Within r2SCAN, antimony on the bismuth site in MoBiF6 (space group R-3) (1 of 4 replaced) is found to have a lattice constant a of 5.376 Å, a unit-cell parameter c of 15.41 Å, an average distance from the dopant site to its 6 nearest neighbors of 2.209 Å and a volume change per atom of -0.964 %.

Within r2SCAN, Ta5Nb4 (space group Fmmm) is found to have a lattice constant a of 4.668 Å, a lattice parameter b of 9.920 Å, a unit-cell parameter c of 14.02 Å, a density ρ of 13.05 g/cc, a mean nearest-neighbour distance of 2.844 Å and a mean interatomic distance between tantalum and its 8 nearest neighbouring atoms of 2.866 Å.

Zn substituting for Cu in theta-CuGa2 (space group P4/mmm) (1 in 8) was studied in r2SCAN, where its lattice constant a equals 2.827 Å, its unit-cell parameter c equals 5.787 Å, its average distance from the dopant site to its 12 nearest neighbors equals 2.697 Å and its volume change per atom equals 1.418 %.

InGa2P2Sb (space group Cm) was studied in r2SCAN, where its lattice constant a equals 13.57 Å, its lattice parameter b equals 4.117 Å and its unit-cell parameter c equals 5.840 Å.

MgZrTiO5 (space group C2/m) was studied in r2SCAN, where its lattice constant a equals 10.06 Å, its lattice parameter b equals 3.870 Å, its unit-cell parameter c equals 10.21 Å, its density ρ equals 4.069 g/cc, its mean nearest-neighbour distance equals 1.947 Å and its conventional unit-cell parameter β equals 92.24 °.

yttrium disilicide (space group P6/mmm) was studied in r2SCAN, where its lattice constant a equals 4.066 Å and its unit-cell parameter c equals 4.000 Å. In the lab, it shows a = 3.85, c = 4.14 Å (diffraction).

Within r2SCAN, nickel on the germanium site in tungsten digermanide (space group I4/mmm) (with 10% nickel) is found to have a lattice constant a of 3.291 Å, a unit-cell parameter c of 8.215 Å, an average distance from the dopant site to its 10 nearest neighbors of 2.657 Å and a volume change per atom of -1.474 %.

Indium on the germanium site in AgCuHgGeTe4 (space group I-4) (1 of 4 replaced) was studied in r2SCAN, where its lattice constant a equals 6.312 Å, its unit-cell parameter c equals 12.34 Å, its average distance from the dopant site to its 4 nearest neighbors equals 2.792 Å and its volume change per atom equals 1.019 %.

Within PBEsol, europium on the calcium site (next to 5 Ca, 8 Mg and 1 Sc) in Ca3Mg4Sc (space group P4/mmm) (1 of 12 replaced) is found to have a lattice constant a of 3.761 Å, a unit-cell parameter c of 15.92 Å, an average distance from the dopant site to its 14 nearest neighbors of 3.581 Å and a volume change per atom of 0.062 %.

Within PBEsol, Pb4Cd2S3Se3 (space group C2/m) is found to have a lattice constant a of 7.205 Å, a lattice parameter b of 12.36 Å and a unit-cell parameter c of 7.208 Å.

Cu3Zn (space group Pm-3m) was studied in r2SCAN, where its lattice constant a equals 3.631 Å.

AuAlTe2 (space group I-42d) was studied in r2SCAN, where its lattice constant a equals 6.259 Å, its unit-cell parameter c equals 12.24 Å, its density ρ equals 6.639 g/cc, its mean nearest-neighbour distance equals 2.667 Å and its mean interatomic distance between aluminum and its 4 nearest neighbouring atoms equals 2.643 Å.

Within r²SCAN+D3(BJ), aluminum on the copper site in orthorhombic copper germanate (1 of 8 replaced) (remark: not the ground state) is found to have a lattice constant a of 8.352 Å, a lattice parameter b of 2.944 Å, a unit-cell parameter c of 4.758 Å, an average distance from the dopant site to its 4 nearest neighbors of 1.834 Å and a volume change per atom of -0.356 %.

Gold on the palladium site in YPdGe2 (space group C2/m) (1 of 8 replaced) was studied in r2SCAN (remark: doubtful: the cells may differ in a second way, such as a distortion that only some of them made, so their differences needn't come from the stated change), where its lattice constant a equals 17.22 Å, its lattice parameter b equals 8.712 Å, its unit-cell parameter c equals 4.286 Å and its volume change per atom equals 0.815 %.

Ruthenium on the iron site in K2FeC4O4 (space group Fddd) (1 of 4 replaced) was studied in HSE06, where its lattice constant a equals 5.619 Å, its lattice parameter b equals 11.57 Å, its unit-cell parameter c equals 23.71 Å, its average distance from the dopant site to its 4 nearest neighbors equals 1.877 Å and its volume change per atom equals 1.745 %.

Within r2SCAN, ruthenium on the hafnium site (4-fold site) in Hf3Si2 (space group P4/mbm) (1 of 24 replaced) is found to have a lattice constant a of 6.925 Å, a unit-cell parameter c of 3.689 Å, an average distance from the dopant site to its 4 nearest neighbors of 2.668 Å and a volume change per atom of -1.379 %.

Within r2SCAN, platinum on the nickel site in Ni3In2Se2 (space group R-3m) (1 of 12 replaced) is found to have a lattice constant a of 5.453 Å, a unit-cell parameter c of 14.18 Å, an average distance from the dopant site to its 2 nearest neighbors of 2.426 Å and a volume change per atom of 1.539 %.

A (101)-oriented film of Ta2Al (~10 Å thick) was studied in PBEsol, where its lattice constant a equals 6.298 Å, its lattice parameter b equals 8.100 Å, its mean nearest-neighbour distance equals 2.645 Å and its separation of the outermost nuclei along the surface normal equals 8.512 Å.

Ag2In2S3Se (space group C2) was studied in r2SCAN, where its lattice constant a equals 12.90 Å, its lattice parameter b equals 5.918 Å and its unit-cell parameter c equals 5.996 Å.

ordered Sn0.25Ge0.75 (space group Pmm2) was studied in r2SCAN, where its lattice constant a equals 4.154 Å, its lattice parameter b equals 6.853 Å, its unit-cell parameter c equals 7.236 Å, its density ρ equals 5.427 g/cc, its mean nearest-neighbour distance equals 2.508 Å and its minimum interatomic distance excluding H atoms equals 2.457 Å.

Within r2SCAN, arsenic on the germanium site in Al2GeS (space group I-42d) (1 of 8 replaced) is found to have a lattice constant a of 5.551 Å, a unit-cell parameter c of 11.26 Å, an average distance from the dopant site to its 4 nearest neighbors of 2.465 Å and a volume change per atom of -0.642 %.

Gallium on the aluminum site in BaZn3Al4 (space group P4/mmm) (1 of 16 replaced) was studied in r2SCAN, where its lattice constant a equals 4.372 Å, its unit-cell parameter c equals 8.453 Å, its average distance from the dopant site to its 9 nearest neighbors equals 2.871 Å and its volume change per atom equals -0.046 %.

Within r2SCAN, LaSc3Al8 (space group Cm) is found to have a lattice constant a of 9.422 Å, a lattice parameter b of 5.442 Å and a unit-cell parameter c of 9.514 Å.

YMoN3 (space group Ama2) was studied in r2SCAN, where its lattice constant a equals 3.741 Å, its lattice parameter b equals 14.45 Å and its unit-cell parameter c equals 5.405 Å.